{"formula": "rhombohedral Al3CuSc2", "sg": "#166", "xc": "r²SCAN", "atomic volume [A^3/atom]": 17.0}
{"formula": "cubic perovskite CsCaF3", "sg": "Pm-3m", "xc": "r²SCAN", "computed bandgap [eV]": 8.04}
{"formula": "orthorhombic GaCuTeS", "sg": "#24", "xc": "r2SCAN+rVV10", "atomic volume [A^3/atom]": 22.4}
{"formula": "hexagonal Mn3TaHf2", "sg": "#194", "xc": "r2SCAN+rVV10", "computed bandgap [eV]": 0.00}
{"formula": "orthorhombic AuLaO3", "sg": "#57", "xc": "TASK", "computed TASK band gap indirectness (E_dir − Eg) [eV]": 0.01}
{"formula": "monoclinic BiDyBa2O6", "sg": "#12", "xc": "r²SCAN", "ρ_calc [g cm⁻³]": 7.76, "signed distance to the hull of all other phases (positive above) [meV atom⁻¹]": -92}
{"formula": "Sr5In2Bi6", "sg": "Pbam", "case": "(120) surface", "xc": "r2SCAN+rVV10", "specific surface energy [J m⁻²]": 0.52}
{"formula": "wurtsalt ZrZnN2", "sg": "#156", "case": "elements: metals", "xc": "r2SCANh", "ΔE for the lowest-energy site swap of two unlike atoms [eV]": 1.33}
{"formula": "Ac3Ag3Bi4", "sg": "I-43d", "xc": "HSE", "computed bandgap [eV]": 0.87}
{"formula": "orthorhombic Hf48Mg15GeN16", "sg": "#42", "xc": "GGA-PBEsol", "computed bandgap [eV]": 0.00}
{"formula": "monoclinic AuPdPr", "sg": "#12", "case": "(11-2) face", "xc": "RPBE", "E_ads of CO (RPBE) [eV]": -0.79}
{"formula": "orthorhombic Pt3Fe5", "sg": "#65", "xc": "GGA-PBEsol", "total magnetic moment per atom [μB/atom]": 1.84}
{"formula": "orthorhombic ordered TiGe1.5Si0.5", "sg": "#20", "case": "iron at an interstitial site", "xc": "r²SCAN", "interstitial iron binding energy [eV]": -1.86, "volume occupied by a single inserted Fe atom [Å³]": 18.4, "difference in total cell magnetic moment (with minus without one interstitial Fe atom) [μB]": 0.83}
{"formula": "HgAu4Ge2S7", "sg": "Cc", "xc": "DD-RSH-CAM with spin-orbit coupling", "computed DD-RSH-CAM minimum direct gap minus fundamental gap [eV]": 0.01}
{"formula": "Y2Pt2O7", "sg": "Fd-3m", "xc": "r2SCAN+rVV10", "atomic volume [A^3/atom]": 11.9}
{"formula": "double perovskite Ba2YBiO6", "sg": "Fm-3m", "case": "(100) surface", "xc": "r2SCAN+rVV10", "electron affinity χ from a semilocal functional [eV]": 2.12, "ionization potential (semilocal DFT) [eV]": 5.02}
{"formula": "cubic V8C7", "sg": "#212", "case": "dilute Cd impurity", "xc": "r²SCAN", "enthalpy of solution of Cd [eV]": 4.26, "solution enthalpy ΔH_sol of Cd at the solid solubility limit [eV]": 4.26, "Cd solute misfit volume ΔV [Å³]": 6.1}
{"formula": "TiMo3As4", "sg": "Pm", "xc": "r²SCAN", "ρ_calc [g cm⁻³]": 8.00, "signed distance to the hull of all other phases (positive above) [meV atom⁻¹]": 26, "cohesive energy [eV per atom]": 4.60, "DOS at EF [per eV per atom]": 0.61}
{"formula": "orthorhombic PuMgO4", "sg": "#65", "xc": "r²SCAN", "bulk modulus B0 [GPa]": 136}
{"formula": "zinc blende InP", "sg": "#216", "case": "indium-site beryllium", "xc": "a hydrogen-like model (on r2SCAN+rVV10's band mass)", "remark": "a hydrogen-like estimate", "acceptor transition level relative to the valence band maximum [eV]": 0.05, "deepest defect transition level, from the nearer of the VBM and CBM [eV]": 0.05}
{"formula": "orthorhombic PNF2", "sg": "#36", "case": "phosphorus-site germanium", "xc": "r2SCAN+rVV10, against HSE06's band edges", "acceptor transition level relative to the valence band maximum [eV]": 2.84, "deepest defect transition level, from the nearer of the VBM and CBM [eV]": 2.84, "defect emission peak energy [eV]": 3.71, "classical energy barrier to non-radiative capture at the defect [eV]": 3.08}
{"formula": "BaCa2Ti2O7", "sg": "I4/mmm", "xc": "HSE", "computed minimum direct energy gap [eV]": 3.57}
{"formula": "orthorhombic Nb2LiO5", "sg": "#63", "case": "(011) face", "xc": "r²SCAN", "specific surface energy [J m⁻²]": 0.96}
{"formula": "orthorhombic Co6FeMn", "sg": "#38", "xc": "r2SCAN+rVV10", "maximum local magnetic moment [μB]": 3.36, "magnetization [T]": 2.30, "absolute spin polarisation at the Fermi level [%]": 61, "lowest energy among non-FM spin configurations, referenced to FM [meV per magnetic atom]": 144}
{"formula": "wolframite-type MnMoO4", "sg": "P2/c", "xc": "HSE", "atomic volume [A^3/atom]": 11.4, "experiment": "MnMoO4 (C2/m): volume 14.23 Å³/atom (diffraction)"}
{"formula": "NaInSn2", "sg": "P212121", "xc": "r2SCAN+rVV10", "computed minimum direct energy gap [eV]": 0.68}
{"formula": "monoclinic Ta8ZrBa7O16N8", "sg": "#6", "xc": "r²SCAN", "atomic volume [A^3/atom]": 13.9}
{"formula": "rhombohedral NiZnF6", "sg": "#148", "case": "(01-15) face, treated as non-magnetic", "xc": "r²SCAN", "specific surface energy [J m⁻²]": 1.21}
{"formula": "orthorhombic UPbO4", "sg": "#57", "xc": "r2SCAN+rVV10", "formation energy from the elements [eV per atom]": -2.70}
{"formula": "Ti6Ge5", "sg": "Ibam", "case": "(101) surface", "xc": "r2SCAN+rVV10", "specific surface energy [J m⁻²]": 1.95}
{"formula": "orthorhombic TiK2O3", "sg": "#63", "case": "gap: HSE06, wavelength: 589, thickness: 500", "xc": "r2SCAN with independent particles and HSE06's gap, where absorption reaches 1 per μm", "optical absorption edge taken at α = 1 μm⁻¹ [eV]": 5.23}
{"formula": "rhombohedral Bi2Te3", "sg": "#166", "case": "tellurium-site bromine", "xc": "a hydrogen-like model (on r2SCAN+rVV10's band mass)", "remark": "a hydrogen-like estimate", "HSE06 trap depth of the deepest defect level, relative to the nearest band edge [eV]": 0.00, "Br donor level below the conduction band minimum (HSE06) [eV]": 0.00}